Calculated properties

| crystal | space group | case | functional | theoretical band gap Eg [eV] | expt. |
|---|---|---|---|---|---|
| Mg5SiSb2 | R-3m | - | r2SCAN+rVV10 | 0.57 | - |
| Lu2Si2O7 | C2/m | - | HSE06 hybrid DFT | 6.54 | optical gap = 7.15 eV (10 K, exciton peak in synchrotron VUV luminescence excitation) |
| Re2RuB | C2/m, monoclinic | - | r2SCAN meta-GGA | 0.00 | - |
| NH4In2I3 | Cmm2, orthorhombic | - | rev-vdW-DF2 | 1.64 | - |
| SrPbZnI6 | P1, triclinic | - | r2SCAN+rVV10 | 2.84 | - |
| α-alumina | - | - | HSE06 hybrid DFT | 8.10 | band gap = 8.8 eV |
| CaHfN2 | P4/nmm, tetragonal | - | HSE06 hybrid DFT | 2.89 | - |
| BiIn2Se3I | R3m, rhombohedral | - | HSE06 hybrid DFT | 1.39 | - |
| ThCu2P2 | P-3m1, trigonal | - | r2SCAN+rVV10 | 0.19 | - |
| KAuGeH | P3m1, trigonal | - | GGA-PBE | 0.00 | - |
| Pb4GeS5 | P1, triclinic | - | HSE06 hybrid DFT | 1.17 | - |
| PbTeI6 | R3, rhombohedral | - | HSE06 hybrid DFT | 2.18 | - |
| copper aluminum ditelluride (CuAlTe2) | I-42d, tetragonal | - | HSE06 hybrid DFT | 2.20 | band gap = 2.06 eV |
| Na2SrSbH | I4/mcm, tetragonal | start: r²SCAN | GW (G0W0@r2SCAN) | 1.45 | - |
| Li6AsN | R-3m, rhombohedral | - | GGA-PBEsol | 0.00 | - |
| Cu3GaSe4 | P-4m2, tetragonal | - | GGA-PBEsol | 0.00 | - |
| Ba2SrI6 | Immm, orthorhombic | - | r2SCAN+rVV10 | 3.69 | - |
| Zn2Mo3O8 | P63mc | - | r2SCANh | 2.72 | band gap = 1.55 eV (single crystal, photoelectrochemical photocurrent spectrum) |
| TlBi3O4I2 | Amm2, orthorhombic | - | HSE06 hybrid DFT | 2.36 | - |
| GaSn2TaO6 | R3, rhombohedral | - | HSE06 hybrid DFT | 2.70 | - |
| potassium germanium bromide (KGeBr3) | R3c, rhombohedral | - | HSE06 hybrid DFT | 2.33 | - |
| BiCO2I3 | P4mm | - | HSE06 hybrid DFT | 1.43 | - |
| Ti3InB4 | R-3m, rhombohedral | - | r2SCAN meta-GGA | 0.00 | - |
| Li4Pt3Bi3 | Imm2 | - | r2SCAN meta-GGA | 0.00 | - |
| titanium phosphide (TiP) | P-6m2, hexagonal | - | r2SCAN meta-GGA | 0.00 | - |
| NaTiO(PO4) | Cc, monoclinic | - | HSE06 hybrid DFT | 4.86 | - |
| Pb2YSbO6 | Fm-3m, cubic | - | HSE06 hybrid DFT | 3.61 | - |
| thallium(I) orthovanadate (Tl3VO4) | Imm2, orthorhombic | - | DD-r2SCANH with spin-orbit coupling | 3.53 | - |
| Mn3As2 | Amm2, orthorhombic | - | r2SCAN meta-GGA | 0.00 | - |
| PdMo2O7 | P1, triclinic | - | HSE06 hybrid DFT | 3.19 | - |
| Sc(CN2)F | Pmmm | - | HSE06 hybrid DFT | 4.07 | - |
| GaB2P3O12 | C2 | - | r2SCAN meta-GGA | 6.45 | - |